| formula | space group | experimental value | theory | remark | highest Γ-point phonon frequency [cm-1] |
|---|---|---|---|---|---|
| huntite-type YAl3(BO3)4 | - | highest zone-centre phonon = 1353 cm⁻¹ (powder, IR absorption in KBr) | DFT-r2SCAN | without LO-TO splitting | 1351 |
| BeSiAsP | Cc, No. 9 | - | DFT-r2SCAN | without LO-TO splitting | 582 |
| NaCl·2H2O | P21/c, No. 14 | - | r²SCAN+rVV10 | without LO-TO splitting | 3673 |
| AuScO2 | R-3m, No. 166 | - | DFT-r2SCAN | without LO-TO splitting | 667 |
| ZrNi2 | Fd-3m, No. 227 | - | DFT-r2SCAN | has imaginary modes; without LO-TO splitting | 333 |
| AgZn2AlSe4 | I-42m | - | DFT-r2SCAN | without LO-TO splitting | 361 |
| YInF6 | Fm-3m, No. 225 | - | DFT-r2SCAN | has imaginary modes; without LO-TO splitting | 618 |
| Ba2AgCuTe2F2 | P-4m2, No. 115 | - | DFT-r2SCAN | without LO-TO splitting | 245 |
| In2Te5(I) | Cc, No. 9 | - | r²SCAN+rVV10 | without LO-TO splitting | 204 |
| NiPd3Si4 | P21/m, No. 11 | - | DFT-r2SCAN | without LO-TO splitting | 408 |
| Ba5Ru2O9(O2) | C2/c, No. 15 | - | DFT-r2SCAN | without LO-TO splitting | 872 |
| Bi2OSe2 | Cmc21, No. 36 | - | r²SCAN+rVV10 | without LO-TO splitting | 464 |